Simulation summary

rutile SnO2 (space group P42/mnm) | DFT-LDA | volume 12 Å³/atom; vs experiment: volume = 11.91 Å³/atom (diffraction)
Ag3InSb2 (space group I4/mmm, tetragonal) | HSE | energy of formation 0.1 eV/atom
HfZrC (space group P3m1, trigonal) | PET-OMAD-S (machine-learned potential) | shear modulus (Hill average) 48.79 GPa | Young's modulus (Hill average) 129.1 GPa | elastic constant C11 259.4 GPa | elastic constant C12 63.87 GPa | elastic constant C13 54.17 GPa | elastic constant C33 235.0 GPa
InAlN2 (space group I-42d, tetragonal) | AM05 | calculated band gap 1.4 eV; vs experiment: Al0.5In0.5N (alloy, wurtzite, P63mc): optical gap = 2.56 eV (film, sputtered on sapphire, degenerate n-type 10^20-10^21 cm-3, Burstein-Moss shifted)
Pd5Zn (space group P-62m, hexagonal) | r²SCAN | resistivity times mean free path, ρλ (along c) 20.46 10⁻¹⁶ Ω m²
ZrTi4VN6 (space group P3m1, trigonal) | optB88-vdW (remark: doubtful: it includes the strain energy of another functional's geometry) | energy of formation -1.8 eV/atom
lanthanum niobate (space group P2/c, monoclinic) | GGA-PBEsol | calculated smallest direct gap 3.579 eV; vs experiment: LaNbO4 (C2/c): optical gap = 4.35 eV (from a fit that allows for excitons, at an unstated temperature, by diffuse reflectance, on a powder)
MgLiCuZn (space group F-43m, cubic) | HSE | bulk modulus 49 GPa